Relaxed structures from a DFT study of interstitial Fe in AlSb (F-43m)

They can include metastable forms, forms that only their symmetry keeps from distorting, and reference structures, such as a clean host or a free molecule. Many lattices were held, and may come from another functional.

A supercell with the defect (32 Al, 1 Fe and 32 Sb atoms, charge +1, net moment 3 μB), relaxed in r2SCAN:
65
Lattice="0 12.3673 0 -12.3673 0 0 0 0 12.3673" pbc="T T T"
Al -0.026 0.023 0.029
Al -9.301 3.116 0.023
Al -3.109 3.121 0.024
Al -0.024 6.205 0.024
Al -9.27 9.307 0.017
Al -6.211 12.365 0.013
Sb -4.647 1.541 1.539
Sb -7.717 4.63 1.538
Sb -10.819 7.747 1.544
Sb -4.64 7.722 1.543
Sb -1.543 10.802 1.542
Sb -10.83 1.553 1.579
Sb -1.561 4.657 1.562
Sb -7.731 10.828 1.572
Al -3.084 -0.001 3.077
Al -6.186 3.081 3.098
Al -0.027 3.117 3.108
Al -9.276 6.178 3.076
Al -3.105 6.192 3.108
Al -12.361 9.277 3.107
Al -6.176 9.269 3.092
Al -9.269 12.363 3.117
Sb -1.546 1.537 4.642
Sb -10.82 4.642 4.641
Sb -4.641 4.626 4.64
Sb -7.729 7.718 4.621
Sb -1.543 7.726 4.643
Sb -4.624 10.819 4.621
Sb -7.74 1.556 4.659
Sb -10.83 10.834 4.659
Al -6.159 0.008 6.162
Al -0.015 -0.001 6.209
Al -9.269 3.119 6.204
Al -3.1 3.078 6.184
Al -12.357 6.193 6.188
Al -6.177 6.189 6.172
Al -9.282 9.254 6.163
Al -3.094 9.272 6.176
Sb -4.653 1.551 7.746
Sb -1.54 4.629 7.713
Sb -7.731 4.67 7.731
Sb -4.625 7.717 7.723
Sb -10.829 7.75 7.745
Sb -7.67 10.765 7.676
Sb -1.57 10.827 7.73
Sb -10.805 1.54 7.767
Al -9.196 12.29 9.19
Al -6.209 3.111 9.264
Al -0.022 3.118 9.301
Al -9.266 6.212 9.271
Al -3.085 6.171 9.268
Al -6.157 9.255 9.286
Al -0.019 9.302 9.271
Al -3.109 12.361 9.275
Fe -10.794 1.52 10.796
Sb -7.77 1.536 10.803
Sb -1.574 1.557 10.835
Sb -4.648 4.635 10.812
Sb -10.827 4.674 10.829
Sb -1.548 7.732 10.811
Sb -7.739 7.753 10.833
Sb -4.652 10.833 10.836
Sb -10.81 10.866 10.808
Al -6.186 6.19 12.356
Al -3.1 9.269 12.36

A supercell with the defect (108 Al, 1 Fe and 108 Sb atoms, charge +1, net moment 3 μB), relaxed in r2SCAN:
217
Lattice="0 18.5509 0 -18.5509 0 0 0 0 18.5509" pbc="T T T"
Al -6.197 0.008 0.004
Al -0.022 0.02 0.022
Al -15.479 3.114 0.022
Al -9.287 3.097 0.005
Al -3.104 3.115 0.023
Al -6.186 6.186 0.001
Al -0.023 6.196 0.023
Al -15.467 9.289 0.004
Al -3.094 9.278 0.001
Al -12.369 12.372 0.002
Al -0.005 12.379 0.005
Al -15.448 15.479 0.017
Al -9.279 15.461 0.002
Al -12.387 18.54 0.017
Sb -10.834 1.541 1.543
Sb -4.639 1.545 1.547
Sb -13.897 4.633 1.541
Sb -7.731 4.636 1.545
Sb -17.004 7.731 1.547
Sb -10.819 7.728 1.544
Sb -4.645 7.737 1.547
Sb -13.912 10.824 1.548
Sb -7.729 10.821 1.543
Sb -1.545 10.823 1.545
Sb -17.001 13.926 1.543
Sb -10.822 13.913 1.548
Sb -4.636 13.911 1.544
Sb -7.732 17.004 1.548
Sb -1.541 16.988 1.541
Sb -17.008 1.548 1.575
Sb -1.563 4.654 1.563
Sb -13.908 16.999 1.573
Al -3.084 0.001 3.084
Al -12.365 3.081 3.102
Al -6.186 3.093 3.094
Al -0.023 3.115 3.104
Al -15.46 6.177 3.084
Al -9.273 6.183 3.091
Al -3.109 6.202 3.109
Al -12.363 9.275 3.088
Al -6.188 9.28 3.094
Al -0.001 9.278 3.094
Al -15.455 12.373 3.092
Al -9.273 12.365 3.089
Al -3.091 12.366 3.091
Al -12.356 15.448 3.113
Al -18.54 15.457 3.102
Al -6.183 15.455 3.088
Al -15.446 18.538 3.116
Al -9.281 18.547 3.092
Sb -7.73 1.542 4.635
Sb -1.547 1.545 4.639
Sb -17.004 4.639 4.639
Sb -10.819 4.635 4.636
Sb -4.645 4.638 4.645
Sb -13.906 7.716 4.625
Sb -7.73 7.729 4.638
Sb -1.547 7.737 4.645
Sb -17.001 10.822 4.635
Sb -10.819 10.82 4.635
Sb -4.638 10.822 4.638
Sb -7.728 13.911 4.635
Sb -1.543 13.911 4.636
Sb -4.625 16.997 4.625
Sb -13.919 1.551 4.655
Sb -13.917 13.914 4.652
Sb -17.011 17.011 4.655
Sb -10.823 17.009 4.652
Al -12.371 0 6.196
Al -0.004 0.008 6.196
Al -15.467 3.096 6.196
Al -9.274 3.089 6.183
Al -3.094 3.093 6.186
Al -12.363 6.18 6.183
Al -6.188 6.186 6.188
Al -0.001 6.186 6.186
Al -15.454 9.263 6.171
Al -9.275 9.275 6.183
Al -3.094 9.28 6.188
Al -18.547 12.366 6.183
Al -12.363 12.363 6.182
Al -6.183 12.367 6.183
Al -15.459 15.463 6.196
Al -9.271 15.455 6.182
Al -3.088 15.455 6.183
Al -6.171 18.546 6.171
Sb -10.822 1.547 7.734
Sb -4.635 1.542 7.73
Sb -17.012 1.553 7.744
Sb -13.912 4.639 7.732
Sb -7.729 4.634 7.73
Sb -1.545 4.636 7.731
Sb -17.001 7.727 7.73
Sb -10.819 7.726 7.728
Sb -4.638 7.729 7.73
Sb -13.909 10.808 7.716
Sb -7.729 10.82 7.729
Sb -1.543 10.821 7.73
Sb -17.006 13.913 7.734
Sb -10.819 13.911 7.727
Sb -4.635 13.911 7.728
Sb -13.919 17.011 7.746
Sb -7.716 17 7.716
Sb -1.548 17.004 7.732
Al -15.466 0.007 9.286
Al -12.369 3.094 9.279
Al -6.183 3.089 9.274
Al -0.005 3.097 9.287
Al -15.455 6.185 9.281
Al -9.273 6.182 9.273
Al -3.091 6.183 9.273
Al -18.547 9.275 9.274
Al -12.363 9.275 9.271
Al -6.183 9.275 9.275
Al -15.456 12.353 9.261
Al -9.274 12.366 9.274
Al -3.089 12.365 9.273
Al -12.364 15.456 9.271
Al -6.182 15.455 9.271
Al -0.002 15.461 9.279
Al -9.261 18.548 9.261
Al -3.092 18.547 9.281
Sb -7.734 1.547 10.822
Sb -1.543 1.541 10.834
Sb -13.922 1.553 10.834
Sb -17.001 4.634 10.834
Sb -10.822 4.64 10.822
Sb -4.636 4.635 10.819
Sb -13.917 7.743 10.823
Sb -7.728 7.726 10.82
Sb -1.543 7.728 10.819
Sb -17.006 10.825 10.822
Sb -10.819 10.819 10.819
Sb -4.635 10.82 10.82
Sb -13.908 13.897 10.805
Sb -7.727 13.911 10.819
Sb -1.548 13.913 10.822
Sb -17.012 17.014 10.834
Sb -10.805 16.999 10.805
Sb -4.652 17.009 10.823
Al -12.341 0.009 12.341
Al -15.468 15.433 12.341
Al -6.196 0 12.371
Al -15.448 3.109 12.387
Al -9.279 3.094 12.369
Al -3.102 3.081 12.365
Al -18.54 6.194 12.365
Al -12.356 6.205 12.356
Al -6.183 6.18 12.363
Al -15.459 9.289 12.371
Al -9.271 9.275 12.363
Al -3.088 9.275 12.363
Al -12.364 12.363 12.364
Al -6.182 12.363 12.363
Al -0.002 12.372 12.369
Al -3.113 15.448 12.356
Al -9.271 15.456 12.364
Al -0.017 18.54 12.387
Sb -16.989 1.53 13.95
Sb -10.834 1.553 13.922
Sb -4.655 1.551 13.919
Sb -7.732 4.639 13.912
Sb -1.541 4.633 13.897
Sb -13.908 4.664 13.908
Sb -17.011 7.746 13.919
Sb -10.823 7.743 13.917
Sb -4.625 7.716 13.906
Sb -13.919 10.837 13.919
Sb -7.716 10.808 13.909
Sb -1.548 10.824 13.912
Sb -17.012 13.926 13.922
Sb -10.805 13.897 13.908
Sb -4.652 13.914 13.917
Sb -13.855 16.947 13.855
Sb -7.746 17.011 13.919
Sb -1.573 16.999 13.908
Al -12.387 3.109 15.448
Al -15.446 6.209 15.445
Al -0.017 15.479 15.448
Al -15.377 18.469 15.377
Al -3.116 18.538 15.445
Al -9.286 0.007 15.466
Al -6.197 3.096 15.467
Al -0.022 3.114 15.479
Al -9.281 6.185 15.455
Al -3.084 6.177 15.46
Al -12.371 9.289 15.459
Al -6.171 9.263 15.454
Al -0.004 9.289 15.467
Al -15.466 12.378 15.466
Al -9.261 12.353 15.456
Al -3.092 12.373 15.455
Al -12.341 15.433 15.468
Al -6.196 15.463 15.459
Fe -16.976 1.517 16.976
Sb -13.95 1.53 16.989
Sb -1.575 1.548 17.008
Sb -7.744 1.553 17.012
Sb -10.834 4.634 17.001
Sb -4.639 4.639 17.004
Sb -17.008 4.667 17.008
Sb -13.919 7.746 17.011
Sb -7.73 7.727 17.001
Sb -1.547 7.731 17.004
Sb -17.012 10.836 17.012
Sb -10.822 10.825 17.006
Sb -4.635 10.822 17.001
Sb -13.922 13.926 17.012
Sb -7.734 13.913 17.006
Sb -1.543 13.926 17.001
Sb -16.989 17.041 16.989
Sb -10.834 17.014 17.012
Sb -4.655 17.011 17.011
Al -12.365 6.194 18.54
Al -9.274 9.275 18.547
Al -6.183 12.366 18.547
Al -3.102 15.457 18.54

A supercell with the defect (32 Al, 1 Fe and 32 Sb atoms, charge +1, net moment 3 μB), relaxed in HSE06 with r2SCAN's correction to the forces for the k-mesh:
65
Lattice="0 12.3073 0 -12.3073 0 0 0 0 12.3073" pbc="T T T"
Al -0.04 0.001 0.04
Al -9.231 3.117 0.04
Al -3.089 3.098 0.021
Al -0.021 6.166 0.021
Al -9.225 9.251 0.014
Al -6.173 12.303 0.014
Sb -4.624 1.536 1.536
Sb -10.767 7.7 1.536
Sb -4.615 7.692 1.535
Sb -10.774 1.543 1.563
Sb -7.674 4.627 1.551
Sb -1.551 4.627 1.551
Sb -7.69 10.767 1.558
Sb -1.551 10.75 1.551
Al -3.076 0.006 3.076
Al -6.153 3.069 3.087
Al -0.021 3.098 3.089
Al -9.236 6.154 3.076
Al -3.086 6.163 3.086
Al -12.299 9.23 3.087
Al -6.146 9.224 3.08
Al -9.22 12.297 3.091
Sb -7.704 1.544 4.629
Sb -1.536 1.536 4.624
Sb -10.767 4.613 4.624
Sb -4.615 4.611 4.615
Sb -7.69 7.683 4.607
Sb -1.535 7.692 4.615
Sb -10.775 10.78 4.629
Sb -4.607 10.766 4.607
Al -6.133 0.01 6.133
Al -6.146 6.157 6.146
Al -9.24 9.21 6.133
Al -3.08 9.224 6.146
Al -9.225 3.091 6.173
Al -3.087 3.069 6.153
Al -12.299 6.164 6.153
Al -0.014 12.303 6.173
Sb -7.636 10.712 7.636
Sb -10.76 1.529 7.728
Sb -4.629 1.544 7.704
Sb -7.69 4.634 7.69
Sb -1.551 4.627 7.674
Sb -10.775 7.705 7.704
Sb -4.607 7.683 7.69
Sb -1.558 10.767 7.69
Al -9.148 12.225 9.148
Al -6.173 3.091 9.225
Al -0.04 3.117 9.231
Al -9.22 6.169 9.22
Al -3.076 6.154 9.236
Al -6.133 9.21 9.24
Al -0.014 9.251 9.225
Al -3.091 12.297 9.22
Fe -10.761 1.53 10.761
Sb -7.728 1.529 10.76
Sb -1.563 1.543 10.774
Sb -10.774 4.64 10.774
Sb -4.624 4.613 10.767
Sb -7.704 7.705 10.775
Sb -1.536 7.7 10.767
Sb -10.76 10.804 10.76
Sb -4.629 10.78 10.775
Al -6.153 6.164 12.299
Al -3.087 9.23 12.299

A supercell with the defect (32 Al, 1 Fe and 32 Sb atoms, charge +1, net moment 3 μB), relaxed in PBEsol with r2SCAN's correction to the forces for the k-mesh:
65
Lattice="0 12.3379 0 -12.3379 0 0 0 0 12.3379" pbc="T T T"
Al -6.203 -0.001 0.016
Al -0.015 0.038 0.015
Al -9.291 3.1 0.015
Al -3.101 3.111 0.027
Al -0.027 6.186 0.027
Al -9.253 9.287 0.016
Sb -4.636 1.536 1.54
Sb -7.7 4.612 1.527
Sb -10.79 7.72 1.54
Sb -4.628 7.713 1.535
Sb -1.527 10.784 1.527
Sb -10.806 1.552 1.57
Sb -1.562 4.646 1.562
Sb -7.713 10.797 1.572
Al -6.172 3.074 3.092
Al -0.027 3.111 3.101
Al -9.251 6.153 3.068
Al -3.1 6.185 3.1
Al -6.161 9.246 3.089
Al -12.328 9.257 3.092
Al -9.249 12.333 3.105
Al -3.068 12.336 3.068
Sb -1.54 1.536 4.636
Sb -7.728 1.553 4.647
Sb -10.79 4.624 4.636
Sb -4.628 4.619 4.629
Sb -7.71 7.695 4.611
Sb -1.535 7.713 4.629
Sb -10.807 10.813 4.647
Sb -4.611 10.794 4.611
Al -6.144 0.013 6.144
Al -9.267 9.228 6.144
Al -0.016 -0.001 6.203
Al -9.253 3.101 6.203
Al -3.092 3.074 6.172
Al -12.328 6.177 6.172
Al -6.161 6.173 6.161
Al -3.089 9.246 6.161
Sb -7.645 10.729 7.645
Sb -4.647 1.553 7.728
Sb -1.527 4.612 7.7
Sb -7.713 4.656 7.713
Sb -10.807 7.731 7.728
Sb -4.611 7.695 7.71
Sb -1.572 10.797 7.713
Sb -10.779 1.525 7.77
Al -9.249 6.19 9.249
Al -9.169 12.253 9.169
Al -3.105 12.333 9.249
Al -6.203 3.101 9.253
Al -0.015 3.1 9.291
Al -3.068 6.153 9.251
Al -6.144 9.228 9.267
Al -0.016 9.287 9.253
Fe -10.764 1.511 10.764
Sb -7.77 1.525 10.779
Sb -1.57 1.552 10.806
Sb -4.636 4.624 10.79
Sb -10.806 4.655 10.806
Sb -7.728 7.731 10.807
Sb -1.54 7.72 10.79
Sb -4.647 10.813 10.807
Sb -10.779 10.854 10.779
Al -6.172 6.177 12.328
Al -3.092 9.257 12.328
